{"formula": "ω-Nb", "sg": "P6/mmm", "xc": "PBEsol", "mean Fermi velocity [10⁵ m/s]": 4.653, "elastic constant C11 [GPa]": 267.8, "elastic constant C12 [GPa]": 148.4, "elastic constant C13 [GPa]": 97.00, "elastic constant C33 [GPa]": 383.9, "elastic constant C44 [GPa]": -3.37}
{"formula": "IrPt2", "sg": "Immm", "case": "ε_biax = +1% in the (001) plane", "xc": "PBE", "mean Fermi velocity [10⁵ m/s]": 3.519, "energy relative to the unstrained cell [meV/atom]": 3.800, "mean in-plane stress, positive in tension [GPa]": 4.287}
{"formula": "B2 ZnAu", "sg": "Pm-3m", "xc": "PBE", "remark": "doubtful", "mean Fermi velocity [10⁵ m/s]": 14.86}
{"formula": "AuIn3", "sg": "Immm", "case": "at the lattice parameters of CuIn3", "xc": "LDA", "remark": "doubtful", "mean Fermi velocity [10⁵ m/s]": 11.27}
{"formula": "CoFe", "sg": "Pm-3m", "case": "under 6 GPa pressure", "xc": "PBE", "remark": "doubtful", "mean Fermi velocity [10⁵ m/s]": 3.462}
{"formula": "CuPt", "sg": "P4/mmm", "xc": "PBEsol", "mean Fermi velocity [10⁵ m/s]": 4.167, "energy relative to the Amm2 structure [meV/atom]": -193.8}
{"formula": "NbAlN2", "sg": "P-3m1", "case": "-2.4% biaxial strain in the (0001) plane", "xc": "LDA", "remark": "doubtful", "mean Fermi velocity [10⁵ m/s]": 4.635}
{"formula": "cubic H2Tb", "case": "biaxially strained by -2.25% in the (111) plane, cell otherwise fixed", "xc": "PBEsol", "remark": "not the ground state", "mean Fermi velocity [10⁵ m/s]": 0.579, "spin polarisation near the Fermi level [%]": -93.00, "largest spin moment on one atom [μB]": 5.792, "energy relative to the unstrained cell [meV/atom]": 6.902, "mean in-plane stress, positive in tension [GPa]": -4.542, "expt.": "unstrained H2Tb (Fm-3m): ordered moment = 7.9 μB (for Tb, 4 K, powder neutron diffraction)"}
{"formula": "AgCoFePb", "sg": "F-43m", "case": "under 12 GPa pressure", "xc": "PBE", "mean Fermi velocity [10⁵ m/s]": 3.896, "largest spin moment on one atom [μB]": 2.833}
{"formula": "STi", "sg": "P-6m2", "case": "[0001] axis strained uniaxially by -1%", "xc": "PBEsol", "mean Fermi velocity [10⁵ m/s]": 2.233, "energy relative to the unstrained cell [meV/atom]": 1.381, "uniaxial stress, positive in tension [GPa]": -3.029}
{"formula": "dhcp Al", "case": "initially P63/mmc", "xc": "r2SCAN", "remark": "doubtful", "mean Fermi velocity [10⁵ m/s]": 13.77}
{"formula": "AsNb2P", "sg": "Imm2", "xc": "PBE+SOC", "remark": "doubtful: the k-mesh, or the interpolation on it, may be too coarse", "mean Fermi velocity [10⁵ m/s]": 3.072}
{"formula": "L12 Pt3Ti", "case": "ε_biax = +1% in the (110) plane", "xc": "PBE", "mean Fermi velocity [10⁵ m/s]": 2.731, "energy relative to the unstrained cell [meV/atom]": 4.382, "mean in-plane stress, positive in tension [GPa]": 4.434}
{"formula": "CdPb2", "sg": "I4/mmm", "xc": "PBEsol", "mean Fermi velocity [10⁵ m/s]": 10.49}
{"formula": "NiW2", "sg": "Fm-3m", "xc": "RPBE", "remark": "doubtful", "mean Fermi velocity [10⁵ m/s]": 3.422}
{"formula": "CoMnTi2", "sg": "P4/mmm", "xc": "LDA", "mean Fermi velocity [10⁵ m/s]": 2.767, "largest spin moment on one atom [μB]": 0.000}
{"formula": "Eu2STe", "sg": "P4/mmm", "xc": "PW91", "mean Fermi velocity [10⁵ m/s]": 1.322, "largest spin moment on one atom [μB]": 6.811}
{"formula": "alpha-MnTe", "sg": "P63/mmc", "case": "[1-100] axis strained uniaxially by -1%", "xc": "PBEsol", "mean Fermi velocity [10⁵ m/s]": 3.025, "largest spin moment on one atom [μB]": 3.921, "expt.": "unstrained MnTe (NiAs type, P63/mmc): ordered moment = 5 μB (for Mn)"}
{"formula": "HfMoN2", "sg": "P-3m1", "xc": "WC", "mean Fermi velocity [10⁵ m/s]": 3.925}
{"formula": "AsBrCoHg", "sg": "P3m1", "xc": "MS2", "mean Fermi velocity [10⁵ m/s]": 3.332}
{"formula": "CoCu3", "sg": "Pmm2", "xc": "PBEsol", "remark": "doubtful", "mean Fermi velocity [10⁵ m/s]": 2.849}
{"formula": "α-Hf", "xc": "LDA+SOC", "remark": "doubtful", "mean Fermi velocity [10⁵ m/s]": 3.270}
{"formula": "CW", "sg": "P63mc", "xc": "RPBE", "remark": "doubtful", "mean Fermi velocity [10⁵ m/s]": 3.423}
{"formula": "Al3Cu", "sg": "P4/mmm", "xc": "r2SCAN", "remark": "doubtful", "mean Fermi velocity [10⁵ m/s]": 11.50}
{"formula": "HfN", "sg": "P63/mmc", "case": "started as NiAs type", "xc": "PBE", "remark": "doubtful", "mean Fermi velocity [10⁵ m/s]": 5.617}
{"formula": "MoN2Ti", "sg": "P-3m1", "case": "at the lattice parameters of ZrMoN2", "xc": "PBEsol", "mean Fermi velocity [10⁵ m/s]": 3.370}
{"formula": "4H-Ag", "sg": "P63/mmc", "case": "started as P63/mmc", "xc": "TPSS", "remark": "doubtful", "mean Fermi velocity [10⁵ m/s]": 13.72}
{"formula": "CoFeNiPt", "sg": "Pmmm", "case": "[010] axis strained uniaxially by +1%", "xc": "LDA", "remark": "doubtful", "mean Fermi velocity [10⁵ m/s]": 3.381}
{"formula": "2H-Au", "xc": "PBEsol+SOC", "mean Fermi velocity [10⁵ m/s]": 11.20}
{"formula": "CuInS2", "sg": "R-3m", "xc": "r2SCAN", "mean Fermi velocity [10⁵ m/s]": 3.345}
{"formula": "Cu2Zn", "sg": "I4/mmm", "xc": "PBEsol", "remark": "doubtful", "mean Fermi velocity [10⁵ m/s]": 11.74}
{"formula": "hcp Re", "sg": "P63/mmc", "case": "biaxially strained by +3% in the (11-20) plane, cell otherwise fixed", "xc": "PBE", "remark": "doubtful", "mean Fermi velocity [10⁵ m/s]": 4.725}